DFT results

Within PBE0-D3(BJ)//ωB97X-D3(BJ), the gas-phase dissociative ionization e⁻ + BHBr → BH + Br⁺ + 2 e⁻ (remark: not checked against measurements) is found to have a 0 K thermochemical limit for the reaction of 15.75 eV.
Within r2SCAN+rVV10, a zero-bias junction of w-GaN(0001) with C-terminated TaC(111) on both sides (monodomain film 8 cation layers thick, rock-salt-type TaC strained into registry with it) (remark: not checked against measurements) is found to have a bulk-averaged out-of-plane polar cation–anion offset Δz_bulk of 0.64 Å.
Within HSE06 on r2SCAN geometries, a Zn atom (bonded to 4 O; 3.98 Å from the defect) at an O vacancy holding one H (charge -1; as H on metal; the missing O was bonded to 1 In and 3 Zn; nearest metals Zn at 2.0 Å, Zn at 2.1 Å, Zn at 2.4 Å, In at 2.5 Å and Zn at 3.1 Å) in amorphous In-Zn oxide (In:Zn = 1:3) (remark: such values missed their lab check; a learned potential made the glass; it may ionize in a larger cell; metals trap two of the electrons, and in HSE06 such forms are almost never as stable as charge +1; includes a lasting rearrangement of the glass) is found to have a nuclear quadrupole coupling constant C_Q of ⁶⁷Zn of 24.8 MHz.
Within PBE0-D3(BJ), gaseous GeCl4(AsH3) is found to have a dipole moment of 0.26 D, an energy of the highest-lying occupied molecular orbital of -7.88 eV, a theoretical HOMO-LUMO separation of 5.37 eV, a zero-point vibrational energy of 74.1 kJ/mol, a molar entropy under standard conditions of pressure, 298 K of 484 J/(mol K) and a harmonic wavenumber of the most intense infrared absorption of 455 cm-1.
Within RPBE//rev-vdW-DF2, the reaction CH3CCHCCH3* → CH3CCHCCH2* + H* on Al-terminated θ-CuAl2(001) precovered with 10.9 O per nm² (1.46 nm² cell) (remark: the surface itself rearranges; the layer rearranges into a higher form than its reference, and a lower one may exist; the layer has a lower arrangement that the search missed; the barrier may be too high, as the path starts above the reactants' lowest state; may include a further rebuilding of the surface) is found to have a reverse activation energy relative to the separately adsorbed products of 2.31 eV.
Within r2SCAN+rVV10, monoclinic (P21/c) HfO2 with Sc on 3.12% of the cation sites and Ta on 3.12% of the cation sites (stress-free, one quasi-random Hf30ScTaO64 cell) is found to have an effective coordination number of oxygen of 3.4 and an average first-shell bond length of O of 2.123 Å.
Within LDA + Landauer transport, the Ti-containing symmetric tilt CSL boundary Σ13 (510)[001] in fcc-Cu (replacing Cu, 1.02 solute atoms per nm²) (remark: the same calculation in r2SCAN missed its lab check on pure metals' clean boundaries; what a magnetic solute adds depends strongly on the functional; the functionals differ on the solute's moment; may not be converged; its magnetic state is unsure) is found to have a spin-up areal resistance of 0.491 fΩ m² and a spin-down specific resistance of 0.491 fΩ m².
Within PBE0-D3(BJ)//ωB97X-D3(BJ), the gas-phase dissociative electron attachment e⁻ + PMe2(iPr) → PMe(iPr)⁻ + CH3 (remark: not checked against measurements) is found to have a 0 K thermochemical limit for the reaction of 2.40 eV.
Within B2GP-PLYP-D3(BJ)//ωB97X-D3(BJ), gaseous MoO2H⁻ (triplet, anion of: hydridodioxomolybdenum) (remark: the singlet is spin-contaminated, so the true gap is probably about twice this) is found to have a singlet–triplet electronic energy gap (ES − ET) of 0.22 eV.
Within LAK on r2SCAN geometries, an O atom (bonded to 2 In and 1 Ga at 1.91 to 2.12 Å) in low-density amorphous InGaZnO4 (4.75 g/cm³) (pristine, quenched model 4) (remark: such values missed their lab check; a learned potential made the glass) is found to have a nuclear quadrupole coupling constant C_Q of ¹⁷O of 5.44 MHz.
The reaction Al* + 3 F* + 3 CH4(g) → Al vacancy + Al(CH3)3(g) + 3 HF(g) at a top Al atom (originally bonded to 3 F and 3 O) on fluorinated (0001)-oriented alpha-phase Al2O3, fluorine areal density 10.2×10¹⁴ cm⁻² (rebuilt surface geometry, in-plane cell area 1.37 nm²) was studied in RPBE//r2SCAN+rVV10 (remark: r2SCAN+rVV10 missed its lab check on which materials etch; the starting site has a lower form; the surface has many rebuilt forms, and lower ones may exist), where its overall reaction energy per removed atom equals 8.45 eV.
An In atom (bonded to 5 O; to 6 O without the defect; 2.29 Å from the defect) at an O vacancy (charge +2; the missing O was bonded to 4 In; nearest metals In at 2.3 Å, In at 2.4 Å, In at 2.4 Å, In at 2.8 Å and In at 3.4 Å) in a-In–Ga–Zn–O with cation ratio In:Ga:Zn = 10:1:1 was studied in HSE06 on r2SCAN geometries (remark: such values missed their lab check, which had only other elements; a learned potential made the glass), where its ¹¹⁵In quadrupole coupling C_Q (eQV_zz/h) equals 304 MHz.
thermal ALD of Ru on Ru(0001) from Ru(MeCp)2, then chd (doses: 10 Pa for 2 s then 100 Pa for 10 s, with 5 s purges, chd: 1,3-cyclohexadiene) was studied in a mean-field microkinetic model on optB88-vdW//rev-vdW-DF2 (worse than guessing on published processes) (remark: this model missed its lab check; the model has no sink for the precursor's carbon, so any that stays limits growth; no growth of Ru, with solid C favoured; that may be false, as this functional puts deposition too far uphill), where its net growth per cycle (GPC) of Ru at 100 °C equals 0.00 atoms/nm², its net growth per cycle (GPC) of Ru at 200 °C equals 0.00 atoms/nm², its net growth per cycle (GPC) of Ru at 300 °C equals 0.00 atoms/nm² and its net growth per cycle (GPC) of Ru at 400 °C equals 0.00 atoms/nm².
Within DFT-r2SCAN, near-interfacial V_O in an amorphous HfO2/In3GaZn2O8 bilayer, both layers amorphous (0.8 Å into the amorphous HfO2 from interface 1, total charge +2, reaction: H in the O vacancy + H on a nearby anion → the vacancy + H2) (remark: one path at one site in one model; the reactants have a lower arrangement; not checked against measurements) is found to have an activation energy of the forward reaction of 0.16 eV and an energy difference between final and initial states, E_f − Ei of -0.95 eV.
a wurtzite Zn0.67Mg0.33O(0001) thin-film capacitor with its top and bottom Al(111) electrodes shorted together (8 cation planes thick, ordered alloy with zigzag chains of the rarer cation, fcc Al strained to fit the film, single domain) was studied in r2SCAN+rVV10 (remark: not checked against measurements), where its second in-plane principal strain ε2 of the electrode lattice-matched to the film (tension positive) equals -0.5 % and its upper principal value of the electrode's lattice-mismatch strain when fitted to the film (positive if stretched) equals -0.4 %.
Within r2SCAN+rVV10, a short-circuited MIM structure (insulator: wurtzite AlN(0001), electrodes: MoSi2(110)) (8 cation planes thick, tetragonal MoSi2 strained to fit the film, abrupt single-domain model, at the interface that the polarization points away from) (remark: not checked against measurements; an electrode reconstructed) is found to have a number of contacts per unit area between film Al and electrode Si atoms of 1.3 per nm², a minimum distance between Al in the film and Si in the electrode of 2.78 Å, a mean interfacial bond length between film Al and electrode Si of 2.78 Å, a number of contacts per unit area between film Al and electrode Mo atoms of 6.7 per nm², a minimum distance between Al in the film and Mo in the electrode of 3.07 Å and a mean interfacial bond length between film Al and electrode Mo of 3.21 Å.
Within ωB97M-V/C-PCM//B3LYP-D4, the aqueous acid etch step on an oxidized Hf nitride surface (cluster Hf(OH)3-NHHf(OH)3, Hf-N bond hydrolyzed with H3O⁺) (hydrolysis reaction, 3 additional explicit waters, etchant concentration 1 mol/L) (remark: this method missed its lab check; rough, as its top isn't a saddle; the metal has fewer neighbors than in many solids, so may react far more easily than its film; the metal may hold too few waters; ωB97M-V's barriers on metals are below measured ones; forms with a further bridge, which can be much lower, were left out) is found to have an effective activation Gibbs energy at 25 °C (maximum rise above the lowest preceding minimum, reactants included) of 64.6 kJ/mol and a log10 k (Eyring, per bond, k in s⁻¹, 25 °C, 1 M etchant) of 1.5.
An In atom (bonded to 6 O at 2.05 to 2.44 Å) in amorphous In-Ga-O with In:Ga = 2:1 (pristine, quenched model 2) was studied in LAK on r2SCAN geometries (remark: such values missed their lab check, which had only other elements; a learned potential made the glass), where its ¹¹⁵In quadrupole coupling C_Q (eQV_zz/h) equals -215 MHz.
Al on Si's site next to a vacancy of N in Si2N2O [Cmc21] (charge +1, spin 1/2, about C1 symmetry, nucleus: O with 2 Si at 1.59 to 1.66 Å, 1.59 Å from the atom with the most spin) was studied in DFT-HSE06 (remark: this charge is never the stable one; not fully relaxed), where its principal component of A(¹⁷O) with the smallest absolute value equals -19.4 MHz, its intermediate-magnitude principal value of the ¹⁷O hyperfine tensor equals -20.0 MHz, its ¹⁷O HFC principal value Aii (greatest in magnitude) equals -40.8 MHz and its A_iso^core(¹⁷O) equals 5.31 MHz.
anatase-structured TiO2–SnO2 ordered as a (001) superlattice (3 and 1 cation planes in turn, stress-free, space group P-4m2, the ideal anatase cell's axes a ≤ b, single domain at 0 K and fixed strain) was studied in DFT-PBEsol (remark: the same calculation in r2SCAN+rVV10 missed its lab check), where its out-of-plane dielectric constant between fields of ±1 MV/cm equals 18.7, its dielectric polarisation induced along the layer normal by a 1 MV cm⁻¹ field equals 1.57 μC cm⁻² and its stored energy density ∫E dP from 0 to 1 MV/cm normal to the layers equals 0.79 J/cm³.
interstitial F in amorphous Ga-Zn-O with an Ga/Zn atomic ratio of 1/1 (site occupied as fluoride at defect charge -1, Zn cations 1.95, 1.97 and 2.43 Å from F, electron chemical potential at the CBM, ½F2 reference state) was studied in HSE06 (relaxed in HSE06) (remark: a learned potential made the glass; not checked against measurements; one site in one model), where its defect formation energy E^f[X^q] for q = -1 equals -3.76 eV.
Within harmonic transition-state theory on rev-vdW-DF2, SiBr2I* → SiBr2* + I* on the Si-terminated tetragonal WSi2(112) surface (remark: this method missed its lab check on barriers) is found to have a log10 kf(200 °C) in s⁻¹ of 11.7, a log10 kf(300 °C) in s⁻¹ of 11.9, a log10 kf(400 °C) in s⁻¹ of 11.9 and a log10 of the backward rate constant in site⁻¹ s⁻¹ at 300 °C and unit coverages of 7.3.
Within r2SCAN+rVV10//rev-vdW-DF2, W(CO)2 on W(110) (remark: the same calculation in rev-vdW-DF2 missed its lab check) is found to have a formation energy referenced to solid W and gas-phase CH4, H2O and H2 of 2.02 eV.
Within optB88-vdW//rev-vdW-DF2, the elementary step NH3* → NH2* + H* at the Al/Rh-terminated (110) surface of RhAl (remark: not checked against measurements) is found to have a reaction energy with each species adsorbed separately of -0.13 eV.
gaseous CuCl(NH2) (name: amidochlorocopper) was studied in ωB97M-V//ωB97X-D3(BJ) (remark: not checked against measurements; the double hybrid and the other functionals disagree), where its ionization energy (adiabatic, cation rearranged) equals 9.04 eV, its E(neutral) − E(anion) with both at the neutral equilibrium geometry equals 2.58 eV, its adiabatic electron affinity EA_ad equals 2.70 eV and its first VDE of the corresponding monoanion equals 3.09 eV.
Within transition-state theory on rev-vdW-DF2//r2SCAN+rVV10, the reaction SiH3Cl(g) → SiH2Cl* + H* (dissociative adsorption) at the two atoms of one dimer (bare Ge and bare Ge) on 2×1 reconstruction of the clean Si(001) surface (A = 2.36 nm² per surface cell) (remark: r2SCAN+rVV10 missed its lab check on barriers) is found to have a log10 r (r in s⁻¹ per free site), from the gas phase at 1 Torr and 400 °C of 0.0, a log10 r (r in s⁻¹ per free site), from the gas phase at 1 Torr and 600 °C of 0.5, a log10 r (r in s⁻¹ per free site), from the gas phase at 1 Torr and 800 °C of 0.8, a log10 r (r in s⁻¹ per free site), from the gas phase at 1 Torr and 1000 °C of 1.1, a log10 of the rate coefficient in s⁻¹ for crossing the barrier out of the adsorbed state at 400 °C of 7.3 and a log10 of the rate coefficient in s⁻¹ for crossing the barrier out of the adsorbed state at 600 °C of 8.3.
the Langmuir–Hinshelwood step cyclo[CH(O)CHCH2CH2CHCH](a) + O(a) → cyclo[CH(O)CHCH2CHCHCH](a) + OH(a) over Ir(211) was studied in RPBE//rev-vdW-DF2 (remark: not checked against measurements), where its reaction energy with each species adsorbed separately equals -0.15 eV.
the reaction AlH2I(g) + e⁻ → AlHI⁺(g) + H⁻(g) + e⁻ was studied in CCSD(T)//ωB97X-D3(BJ) (remark: not checked against measurements), where its 0 K thermochemical limit for the reaction equals 9.89 eV.
The C–F complex (C_i–F_i) in diamond cubic silicon (q = -1) was studied in DFT-r2SCAN (remark: such values missed their lab check; one k-point can split like atoms by about 0.3 eV; the frozen core may make Si's shifts 10 to 20% too large), where its initial-state Si 2p core-level binding energy shift relative to the pristine crystal, averaged over 2 atoms at 3.6 Å from the defect center (higher value of 2 inequivalent site types at that distance) equals -0.27 eV, its initial-state Si 2p core-level shift (CLS) in binding energy vs. pristine bulk, mean over 2 atoms 3.7 Å from the defect centre equals -0.27 eV, its initial-state chemical shift of the silicon 2p binding energy for one atom 4.2 Å from the centre of the defect, referenced to the perfect lattice equals -0.24 eV, its initial-state Si 2p core-level binding energy shift relative to the pristine crystal, averaged over 2 atoms at 4.5 Å from the defect center (lower value of 2 inequivalent site types at that distance) equals -0.43 eV and its Si 2p BE shift vs. defect-free bulk in the initial-state approximation (single atom 4.5 Å from the defect centre, higher-valued of 2 environments at this distance) equals -0.34 eV.
Heusler YAg2In was studied in DFT-r2SCAN, where its cell length a equals 6.953 Å. As measured, it has a = 6.914 Å (diffraction).
Within ωB97M-V//ωB97X-D3(BJ), TiCl3(NSi2H6)⁻(g) → TiCl2(NSi2H6)(g) + Cl⁻(g) (remark: not checked against measurements) is found to have a ΔE_diss(0 K) of 3.04 eV.
A Ga atom (bonded to 5 O; 3.45 Å from the defect) at interstitial H (charge -1; as H on metal; nearest metals Ga at 1.7 Å, In at 2.0 Å, Ga at 2.7 Å, In at 3.3 Å and In at 3.3 Å) in amorphous In-Ga-O with In:Ga = 1:1 was studied in DFT-r2SCAN (remark: not checked against measurements; a learned potential made the glass; usually not the lowest form at this charge; without the cell's charged background, about 0.2 eV higher per unit of positive charge; with the core hole its sign may differ), where its Ga 1s binding energy shift without final-state effects, relative to the Ga average in the defect-free film equals 0.05 eV and its initial-state Ga 1s core-level shift (CLS) from the same atom's binding energy in the pristine structure equals -0.04 eV.